In the lab, Cs2PtC2 (P-3m1) shows a volume of 28.71 Å³/atom (diffraction). With PBE, we obtain for Cs2PtC2 (P-3m1, #164) a mean atomic volume of 30.0 Å³/atom.

Calculations on a neutral vacant silicon site (13-fold site) in Ru5Si3 (Pbam, #55) (32-atom simulation cell) with r²SCAN yield a mean radial displacement of the defect's first coordination shell (positive outward) of -0.030 Å and a largest displacement of a host atom of 0.398 Å.

Calculations on the (11-20) facet of Sc3AlN4 (R-3m, #166) (d_slab = 7.8 Å) with LDA (remark: doubtful: it includes the strain energy of another functional's geometry) yield a surface formation energy of 3.09 J/m2.

In experiments on InP (F-43m), the surface energy is 0.86 J/m² ((110) face, fracture surface energy). Calculations on the (001) facet of NaCl-type indium monophosphide (d_slab = 11.1 Å) with PBEsol (remark: doubtful: it includes the strain energy of another functional's geometry) yield a surface formation energy of 0.46 J/m2.

In the lab, Bi2Te3 (R-3m) shows an ionisation energy of 5.3 eV (photoemission threshold). Calculations on a nanosheet of dibismuth tritelluride (R-3m, #166) (1 layer thick) with PBE+D3(BJ) yield an ionization potential of 5.35 eV.

With PBEsol, we obtain for the (100) surface of Pd2GeSi (P21) (9.9 Å film) a mean nearest-neighbour (NN) spacing of 2.471 Å, a film thickness measured between the outermost atomic centers of 8.504 Å and a minimum interatomic distance of 2.395 Å.

With PBEsol, we obtain for La2ScAlO6 (Cm, #8) a crystallographic density Dx of 4.923 g/cm3, a mean nearest-neighbour (NN) spacing of 2.021 Å, a lattice parameter along the a axis of 13.32 Å, a b-axis length of 3.808 Å, a c of 5.931 Å and a cell angle beta (conventional cell) of 91.32 °.

Measurements on In (I4/mmm) find a mean surface energy of 0.674 J/m² (high temperature, near melting point). Calculations on the (001) facet of body-centered tetragonal indium metal (d_slab = 4.6 Å) with PBE yield a surface formation energy of 0.44 J/m2.

With PET-OMAD-S (machine-learned potential), we obtain for the (110) surface of TaMo4 (I4/m) (14.9 Å film) a surface formation energy of 3.32 J/m2.

With optB88-vdW, we obtain for the (010) facet of WNbO4 (Cmmm, #65) (d_slab = 3.5 Å) a mean density of states in a window of roughly ±0.2 eV centred on EF of 0.514 states/eV per atom.

With PBE, we obtain for a neutral Pt vacancy (5-fold site) in MoPt2Si3 (Pmc21) (24-atom cell) a mean density of states in a window of roughly ±0.4 eV centred on EF of 0.207 states/eV per atom.

With PET-OMat-S (machine-learned potential), we obtain for the (10-10) facet of Zr2BC (R-3m, #166) (d_slab = 4.8 Å) a surface formation energy of 2.32 J/m2.

Calculations on a neutral chlorine interstitial in bismuth tellurium chloride (P63mc, #186) ((0001) biaxial strain ε = +1.6% (indexed on the ordered crystal's axes), 24 atoms per cell) with PBE+D3(BJ) yield a largest displacement of a host atom of 0.601 Å.

With PBE+D3(BJ), we obtain for arsenic on the selenium site in HfSeTe (P3m1, #156) (1 out of 9) a lattice parameter along the a axis of 3.786 Å, a c of 6.365 Å, an average distance from the dopant site to its 3 nearest neighbors of 2.617 Å and a relative variation of the volume per atom of -0.448 %.

Calculations on SnGe2SeTe2 (P3m1, #156) with r²SCAN yield a calculated width of the largest electronic gap close to EF of 0.388 eV and a calculated HOMO-LUMO energy gap ΔEHL of 0.388 eV.

Calculations on TiSSe (P-3m1) with PBE+D3(BJ) yield a lattice parameter along the a axis of 3.412 Å and a c of 11.40 Å.

Calculations on the (11-20) facet of InGaAs2 (P3m1, #156) (d_slab = 6.3 Å) with PBE+D3(BJ) (remark: doubtful: it includes the strain energy of another functional's geometry) yield a surface formation energy of 0.63 J/m2.

Calculations on Au4N3Br3 (C2, #5) with SCAN (remark: doubtful: it includes the strain energy of another functional's geometry) yield a formation energy of 0.80 eV/atom.

Calculations on the (0001) facet of SiGe (R-3m, #166) (H-terminated 6.5 Å slab) with PBE yield a calculated Eg (direct) of 1.324 eV.

With PBE, we obtain for NiFe2Co (P-6m2, #187) a calculated band gap of 0.00 eV.

With optB88-vdW, we obtain for MoSSe (Imm2, #44) a directional harmonic mean hole mass ⟨1/mh*⟩⁻¹ of 0.824 m0.

In the lab, WS2 (R3m) shows an ionisation energy of 5.74 eV (film, 1 layer). Calculations on a nanosheet of 3R-tungsten(IV) sulfide (1 layer thick) with HSE06@PBE yield an ionization potential of 5.87 eV.

With PBE+D3, we obtain for Ga2AlP3 (P3m1, #156) a mean atomic volume of 20.8 Å³/atom.

Calculations on the (010) facet of HfZr3O8 (Immm, #71) (d_slab = 10.4 Å) with PET-OMAD-S (machine-learned potential) yield a surface formation energy of 1.18 J/m2.